InLiO (space group P4/mmm) was studied in DFT-PBE, where its energy of formation equals -1.10 eV/atom.
gold (space group Im-3m) was studied in DFT-PBEsol, where its volume equals 17.0 Å³/atom. As measured, Au (Fm-3m) has a volume of 16.96 Å³/atom (diffraction).
Within DFT (r2SCAN), vacancy-ordered double perovskite rubidium hexachlorotitanate is found to have a bulk modulus of 16 GPa.
TiGe (space group P63/mmc) (initialized in the wurtzite phase) was studied in DFT (r2SCAN), where its density of states within about 0.2 eV of the Fermi level equals 0.264 states/eV per atom, its mean Fermi velocity equals 3.075 10⁵ m/s and its energy relative to the P63/mmc structure equals 1.68 meV/atom.
Within GW (G₀W₀@PBE), Sn2GeSiO8 (space group P2/m) (-3% biaxial strain in the (001) plane) is found to have a theoretical band gap of 3.88 eV.
K2MnF4 (space group I4/mmm) was studied in PBE+U, where its volume equals 17.0 Å³/atom.
ordered AlAs0.5Sb0.5 (space group Pmm2) was studied in PBE+D3 (remark: doubtful: it includes the strain energy of another functional's geometry), where its energy of formation equals -0.28 eV/atom.
A 2D sheet of platinum(IV) sulfide was studied in HSE06@PBE, where its ionization energy equals 7.03 eV.
Within HSE03, IrCoSi2 (space group P21) (biaxially strained by -0.5% in the (001) plane) is found to have a theoretical band gap of 0.00 eV.
Ca7FePt2O12 (space group R32) was studied in DFT (r2SCAN), where its net moment equals 0.18 μB/atom.
CuIn4GaS8 (space group F-43m) (biaxially strained by +1% in the (111) plane) was studied in PET-OMAD-S (machine-learned potential), where its energy relative to the unstrained cell equals 1.719 meV/atom and its mean in-plane stress, positive in tension equals 1.352 GPa.
Within DFT (r2SCAN), Y3ScO6 (space group R3) is found to have a theoretical smallest direct gap of 5.260 eV.